{"formula": "Ti15AlO32", "sg": "Fmmm", "xc": "r²SCAN+U", "mass per unit volume [g/cm3]": 4.19, "energy relative to competing phases [meV per atom]": 28, "density of states at the Fermi level [per eV per atom]": 0.11}
{"formula": "MgRb4O3", "sg": "P-1", "xc": "r²SCAN+rVV10", "mass per unit volume [g/cm3]": 4.26, "energy relative to competing phases [meV per atom]": 34, "cohesive energy per atom [eV atom⁻¹]": 3.28}
{"formula": "CsGeSe2", "sg": "C2/m", "xc": "r²SCAN+rVV10, without spin-orbit coupling, over all directions", "conduction-band effective mass [m_0]": 0.72}
{"formula": "Sc2Cd3Ge3O12 garnet", "xc": "DFT-r2SCAN", "mass per unit volume [g/cm3]": 5.73, "energy relative to competing phases [meV per atom]": -22, "cohesive energy per atom [eV atom⁻¹]": 5.08}
{"formula": "GeSe", "sg": "Cmcm", "case": "(010) surface", "xc": "r²SCAN+D4", "work function [eV]": 4.76, "experiment": "GeSe (Pnma): work function 5.27 eV (photoemission)"}
{"formula": "Y3SnN", "sg": "P63/mmc", "xc": "DFT-r2SCAN", "volume [Å³/atom]": 22.6}
{"formula": "GaSmO3", "sg": "R-3c", "xc": "DFT-HSE06", "remark": "4f levels left out", "calculated E_g [eV]": 5.84}
{"formula": "MoK2O4", "sg": "Fd-3m", "xc": "r²SCAN+U+rVV10", "flatness of the equilibrium crystal habit": 1, "particle elongation (Gibbs–Wulff construction)": 1}
{"formula": "Al2BeSi34C36", "sg": "Cm", "xc": "DFT-r2SCAN", "magnetic moment per atom [Bohr magnetons per atom]": 0.00}
{"formula": "CsMoS2O8", "sg": "P-3", "xc": "r²SCAN+U", "calculated E_g [eV]": 4.32}
{"formula": "Mo2CuO6", "sg": "Amm2", "xc": "r²SCAN+U", "modulus of rigidity [GPa]": 52, "elastic modulus (E) [GPa]": 135}
{"formula": "Zr6HfSe8", "sg": "Fm-3m", "xc": "DFT-r2SCAN", "magnetic moment per atom [Bohr magnetons per atom]": 0.00}